Computed values

HSE06 predicts that pyrochlore Lu2V2O7 (Fd-3m) has a net magnetization of 0.2 μB/atom. As measured, it has a net moment of 0.176 μB/atom (at 5 K, by magnetisation measurements, on a polycrystal).